DFT results

ZnIn4Al2SiP8 (space group P2, #3) | DD-RSH-CAM with spin-orbit coupling | theoretical excess of the least direct gap over the band gap by DD-RSH-CAM: 0.00 eV
Na7CaSi8O7N9 (space group P1) | hybrid DFT (HSE06) | theoretical band gap: 4.55 eV
MgAl6SiAs8(106) (space group P-42m, #111) | DFT (r2SCAN) | surface energy: 0.83 J/m²
BaSe3S4 (space group P3, #143) | r2SCAN+rVV10 | bulk modulus: 19 GPa
SrSiAs2 (space group I-42d), (101) surface | r2SCAN+rVV10 (remark: may be polar) | surface energy: 0.89 J/m²
SrCa2AlO4F (space group I4/mcm), (101) surface | DFT (r2SCAN) (remark: may be polar) | surface energy: 1.77 J/m²
ordered Mg0.8Cd0.2S (space group C2/m, #12) | r2SCAN+rVV10 | net moment: 0.00 μB per atom
Y2Cu2O2(OH)SeS (space group R-3m, #166) | r2SCAN+D4 | resistivity times mean free path: 36.8 10⁻¹⁶ Ω m² | resistivity times mean free path, along the best axis: 24.5 10⁻¹⁶ Ω m² | spin polarisation of the current, negative for the minority spin: 0.00 %
Ge2AsTe3 (space group Immm), (013) surface | r2SCAN+rVV10 (remark: perhaps lowered by a distortion) | surface energy: 0.28 J/m²
MgVSi2O6 (space group C2/c, #15) | hybrid DFT (HSE06) | theoretical least direct gap: 3.39 eV
Ca4Ta2O9 (calcium tantalum oxide) (space group P21/c, #14), (001)-oriented surface | DFT (r2SCAN) | surface energy: 1.28 J/m²
intermetallic Ca4Cu3Ga(210) (space group Pm, #6) | DFT (r2SCAN) | surface energy: 0.74 J/m²
SrNiO3 (strontium nickel oxide) (space group Pnma, #62) | a learned potential, on slabs that it relaxed and DFT didn't | mean surface energy of the equilibrium shape, from slabs that a learned potential relaxed and DFT didn't: 1.08 J/m² | share of the equilibrium shape on its main form of face, from slabs that a learned potential relaxed and DFT didn't: 45 % | flatness of the equilibrium shape, from slabs that a learned potential relaxed and DFT didn't: 1.07 | elongation of the equilibrium shape, from slabs that a learned potential relaxed and DFT didn't: 2.12 | sphericity of the equilibrium shape, from slabs that a learned potential relaxed and DFT didn't: 0.86
ScAsSe (space group P4/nmm, #129) | DFT (r2SCAN) | net moment: 0.00 μB per atom
LaBiOSe2 (space group P4/nmm, #129) | vdW-DF-cx | density: 7.04 g/cm³ | energy above competing phases: 7 meV/atom
ZnSc3GaAl2O10 (space group C2/c) | hybrid DFT (HSE06) | theoretical band gap: 4.71 eV
intermetallic TiVMo (space group P3m1, #156) | DFT (r2SCAN) | bulk modulus: 169 GPa
Zr9N10 (zirconium nitride) (space group P63/mmc, #194) | DFT (PBEsol) | density: 7.04 g/cm³ | energy above competing phases: 64 meV/atom | states at Fermi level: 0.21 per eV per atom
Lu7MgAl7SiO24 (space group P1) | DFT (r2SCAN) | density: 7.89 g/cm³ | energy above competing phases: 46 meV/atom | cohesive energy: 6.76 eV/atom
NaMg23ON7F24 (space group P4mm) | r2SCAN+rVV10 | net moment: 0.00 μB per atom
Ba3Sc2Cu6Ga2O5 (space group Pmm2, #25) | DFT (r2SCAN) | surface energy of the lowest termination of the easiest face: 0.40 J/m² | work function of the lowest termination of the easiest face: 2.87 eV
KOH (space group Cmcm, #63) | DFT (r2SCAN) | net moment: 0.00 μB per atom
6H-SiC(20-21) (space group P63mc, #186) | DFT (r2SCAN) (remark: may be polar) | surface energy: 3.57 J/m² [expt.: SiC (phase not stated): mean surface energy 2.8 J/m² (ceramic)]
LiBiO3 (lithium bismuth oxide) (space group Pccn, #56) | DFT (r2SCAN) | energy of formation: -1.34 eV per atom
LiScU2O4Cl8 (space group C2, #5) | r2SCAN+rVV10 | net moment: 0.00 μB per atom
Ta4Rh9Pt7 (space group Pmm2) | DFT (r2SCAN) | bulk modulus: 276 GPa
TiRu4AlSi2 (space group P4/mmm) | r2SCAN, from the Fermi surface | mean plasma frequency: 4.10 eV
ordered Ba0.5Ca0.5H2 (space group Pnma, #62) | G0W0 with spin-orbit coupling | theoretical band gap: 3.41 eV
Cd3ZnO4 (space group P-43m) | hybrid DFT (HSE06) | theoretical band gap: 1.22 eV [expt.: Cd3ZnO4 (alloy, Fm-3m): optical gap 2.8 eV]
Al4GeSb2Te(101) (space group I-42m, #121) | r2SCAN+rVV10 | surface energy: 0.84 J/m²
V2(OH)2C(001) (space group C2/m, #12) | r2SCAN+D4 | ionization potential: 1.59 eV
NaCu3Hf2O6 (sodium copper hafnium oxide) (space group C2/m, #12) | hybrid DFT (HSE06) | theoretical least direct gap: 3.69 eV